r2SCAN+rVV10 run on MnZn2Ga2P4 [P-421m] finished: maximum local magnetic moment = 3.69 μB, μ0M = 0.00 T, energy advantage of parallel spin alignment over the best alternative arrangement = -341 meV per magnetic atom
r2SCAN+U+rVV10 run on V2OCl4 [P21/m] finished: maximum local magnetic moment = 1.61 μB, μ0M = 0.00 T, energy advantage of parallel spin alignment over the best alternative arrangement = -9 meV per magnetic atom
r2SCAN+U run on Sr2FeRuO6 [C2/m] finished: maximum local magnetic moment = 3.92 μB, μ0M = 0.00 T, energy advantage of parallel spin alignment over the best alternative arrangement = -68 meV per magnetic atom
DFT (r2SCAN) run on CuGa3O6 [Cm] finished: maximum local magnetic moment = 1.04 μB, μ0M = 0.00 T, energy advantage of parallel spin alignment over the best alternative arrangement = -6 meV per magnetic atom
DFT (r2SCAN) run on Tm2YbS4 [Pnma] (remark: 4f moments left out; the magnetic order is undecided) finished: maximum local magnetic moment = 0.08 μB, μ0M = 0.01 T, magnitude of the spin polarisation P at the Fermi energy = 83 %
r2SCAN+U run on Sr3Co2O6 [Cmce] finished: maximum local magnetic moment = 2.75 μB, μ0M = 0.00 T, energy advantage of parallel spin alignment over the best alternative arrangement = -182 meV per magnetic atom; vs lab value: Sr3Co2O6 (R-3c): saturation moment per atom 0.4091 μB (powder, in a saturating field, SQUID magnetometry)
r2SCAN+U+rVV10 run on MnCrF7 [P-1] finished: maximum local magnetic moment = 2.42 μB, μ0M = 0.00 T, energy advantage of parallel spin alignment over the best alternative arrangement = -2 meV per magnetic atom
DFT (r2SCAN) run on Cr3Ni3Pd [P63/mmc] finished: maximum local magnetic moment = 3.16 μB, μ0M = 0.66 T, magnitude of the spin polarisation P at the Fermi energy = 15 %, energy advantage of parallel spin alignment over the best alternative arrangement = -105 meV per magnetic atom